Simulation summary

## trigonal CrTiSiC₃ (P3m1)
HISS results
magnetization M: 0.33 μB/atom

## orthorhombic CsRb₃Pt₂H₄ (Amm2)
HISS results
B0: 16 GPa

## orthorhombic Ta₂V₃ (Fmmm), pressurized to 12 GPa
HSE06 results
calculated bandgap energy: 0.00 eV

## tetragonal AgInI₄ (I4̄), pressurized to 3 GPa
r²SCAN results
cell volume per atom: 35.6 Å³/atom

## W2B (I4/mcm)
r2SCAN+SOC results
cell volume per atom: 12.3 Å³/atom
experiment: volume = 12.26 Å³/atom (diffraction)

## NiSnO3 (R-3), -0.75% uniaxial strain along [11-20]
r²SCAN results
remark: without LO-TO splitting
highest optical phonon frequency at Γ: 629 1/cm

## D022 VNi3 (I4/mmm)
r²SCAN results
ρλ along the c-axis: 11.35 10⁻¹⁶ Ω m²

## tetragonal Ca₅Se₄Te (I4/m), -3% equibiaxial strain in (001), other strain components zero
PBEsol results
energy difference ΔE with respect to the unstrained lattice: 21.62 meV/atom
mean in-plane stress σ∥ (positive = tensile): -4.755 GPa